Computed values

With LDA, we obtain for rhombohedral ordered In0.4Ga0.6N (space group R3m) a calculated bandgap of 0.21 eV. In the lab, In0.4Ga0.6N (alloy, P63mc) shows a band gap of 2.05 eV (film, optical transmission).

With PBEsol, we obtain for YP (space group Fm-3m) a formation energy of -1.70 eV/atom. Experiment gives YP (Fm-3m) a formation enthalpy of -73.7 kcal/mol (NaCl type).

With MACE-MPA-0 (machine-learned potential), we obtain for trigonal MoN2Ta (space group P-3m1) a single-crystal elastic constant C44 of 141.9 GPa.

With TPSS, we obtain for PHF2 (space group P212121) (-2.25% biaxial strain in the (001) plane) a calculated bandgap of 3.24 eV.

Calculations on cubic Cu2O (space group Pn-3m) (+3% shear strain between [001] and [110]) with rigid-ion Morse (force field) (remark: without LO-TO splitting) yield an ω_max(Γ) of 708 1/cm. In the lab, unstrained Cu2O (cuprite, Pn-3m) shows a highest zone-centre phonon of 605 cm⁻¹ (single crystal, infrared reflectance with Kramers-Kronig transformation).

Calculations on orthorhombic AlB2P3 (space group Cmcm) (at 4 GPa) with rev-vdW-DF2 yield a theoretical density of 2.922 g/cm³, a mean nearest-neighbor separation of 1.996 angstrom, a shortest Al–X distance (X in the first shell) of 2.462 angstrom, a largest Al–ligand distance in the first coordination shell of 2.496 angstrom and a volumetric strain of -23.78 %.

With PBE, we obtain for L12-ordered CoPd3 a theoretical density of 10.87 g/cm³, a mean nearest-neighbor separation of 2.733 angstrom, a unit-cell parameter a of 3.866 angstrom and an avg. NN distance at the Co site (12 neighbors) of 2.733 angstrom.

With optB88-vdW, we obtain for orthorhombic BrCrS (space group Pmmn) (spins ferromagnetic) a volume per atom of 21.9 Å^3/atom.

Calculations on Pb2Zn2Se3Te (space group Pm) with vdW-DF yield a formation energy of -0.58 eV/atom.

Calculations on marcasite FeTe2 (space group Pnnm) (-2% uniaxial strain along [010]) with PBE yield a largest Te–ligand distance in the first coordination shell of 2.566 angstrom and an avg. transverse strain ε_T of 0.326 %.

Calculations on orthorhombic FeNiPtTi (space group Pmmm) (on the lattice of MnFePtNi) with r2SCAN+rVV10 (remark: doubtful) yield a calculated bandgap of 0.00 eV.

Calculations on rhombohedral ordered In0.5Al0.5GaO3 (space group R3) with AM05 yield a calculated direct band gap of 2.910 eV.

Calculations on hexagonal O2Si (space group P6_222) (-1% biaxial strain in the (10-10) plane) with HSE06@PBE yield a calculated direct band gap of 7.782 eV. Experimentally, unstrained O2Si (P42/mnm) has an optical gap of 8.75 eV (single crystal, 290 K, optical absorption threshold).

With TPSS, we obtain for CuPt-ordered InGaSb2 (space group R3m) (-1.2% biaxial strain in the (0001) plane) a volume per atom of 32.1 Å^3/atom.

Calculations on tetragonal ordered LiBr0.5Cl0.5 (space group P4/mmm) with PBEsol+D3 yield a calculated bandgap of 5.46 eV.

Calculations on In2GaAl3As6 (space group Cm) with PBE yield a theoretical density of 4.514 g/cm³, a mean nearest-neighbor separation of 2.511 angstrom, a unit-cell parameter a of 15.44 angstrom, a unit-cell parameter b of 4.148 angstrom, a c-axis lattice parameter of 9.900 angstrom and a cell angle beta (conventional cell) of 105.7 deg.

Calculations on trigonal MnNPSn (space group P3m1) (+1% uniaxial strain along [1-100], other dimensions held) with PBEsol yield a net magnetic moment μ of 0.49 μ_B/atom.

With HSE06@PBE, we obtain for orthorhombic H2O4Se (space group P2_12_12_1) (-0.5% uniaxial strain along [010]) a calculated bandgap of 5.68 eV.

With HSE06, we obtain for a 2D sheet of S3Sb2 a calculated direct band gap of 1.327 eV.

With PBEsol, we obtain for tetragonal Co4Fe5Ni (space group P4/mmm) (remark: doubtful) an electronic DOS in a window of about ±0.2 eV centered on the Fermi energy of 0.948 states/eV per atom and a spin polarisation in the vicinity of the Fermi level of -69.82 %.

Calculations on rhombohedral AgCrSSe (space group R3m) (at 1.5 GPa) with PBEsol+U yield a net magnetic moment μ of 0.75 μ_B/atom.

With GFN1-xTB (tight binding), we obtain for rhombohedral ordered AlP0.5As0.5 (space group R3m) (+1% biaxial strain in the (0001) plane, other dimensions held) a strain energy of 2.186 meV/atom and a ⟨σ_∥⟩ (tension positive) of 1.586 GPa.

Calculations on monoclinic ordered Sc0.25Ga0.25Al0.5N (space group Pm) (-0.8% biaxial strain in the (001) plane) with HSE06 yield a calculated bandgap of 4.39 eV.

Calculations on a 2D sheet of Bi2Te3 (+1.5% biaxial strain in its plane) with PET-OMAD-S (machine-learned potential) yield a frequency of the lowest Γ-point optical mode (negative values denote imaginary frequencies) of 36.85 1/cm.

Calculations on monoclinic ordered Hg0.5Zn0.5S (space group Cm) (+3% uniaxial strain along [010], other dimensions held) with r2SCAN yield a CBM effective mass of 0.11 m0.

With PBEsol, we obtain for bcc Na an electronic DOS in a window of about ±0.2 eV centered on the Fermi energy of 0.454 states/eV per atom, an average Fermi velocity of 10.74 10⁵ m/s, a shear modulus (VRH average) of 2.77 GPa, a Young's modulus (Voigt–Reuss–Hill average) of 7.44 GPa, a single-crystal elastic constant C11 of 8.87 GPa and a single-crystal elastic constant C12 of 7.50 GPa. Measurements on it find a shear modulus of 2.53 GPa, a Young's modulus of 6.8 GPa (bcc), a C11 of 7.3 GPa (cubic, single crystal, 298 K, adiabatic) and a C12 of 6.47 GPa (bcc, single crystal, 299 K, adiabatic).

With PW91, we obtain for Hf2AgCd (space group P4mm) (+3% biaxial strain in the (001) plane) an average Fermi velocity of 5.281 10⁵ m/s, a strain energy of 9.641 meV/atom and a ⟨σ_∥⟩ (tension positive) of 2.506 GPa.

With revPBE, we obtain for cubic perovskite BaO3Zr a volume per atom of 15.4 Å^3/atom. When BaO3Zr (Pm-3m) is measured, the volume is 14.73 Å³/atom (diffraction).

Calculations on Zn7S5Se2 (space group I-4m2) with PBEsol yield a theoretical density of 4.590 g/cm³, a mean nearest-neighbor separation of 2.341 angstrom, a unit-cell parameter a of 3.844 angstrom, a c-axis lattice parameter of 37.99 angstrom and an avg. NN distance at the Zn site (4 neighbors) of 2.353 angstrom.

With PET-OMAD-S (machine-learned potential), we obtain for Hf2ZrN2 (space group R-3m) a single-crystal elastic constant C44 of 100.6 GPa, a Poisson's ratio ν_H in the Hill approximation of 0.268, a longitudinal wave speed c_L in a polycrystal of 5.405 km s⁻¹, an aggregate shear-wave velocity V_S of 3.043 km s⁻¹ and a Debye temperature (elastic) of 420.3 K.

With PBE, we obtain for monoclinic ordered Si0.5Ge0.5 (space group P2_1/m) (+2.4% biaxial strain in the (001) plane, other dimensions held) (remark: doubtful: the gap is so narrow that the bands may be inverted) a CBM effective mass of 0.14 m0.

With LDA, we obtain for GeS2 (space group P6222) a CBM effective mass of 0.18 m0.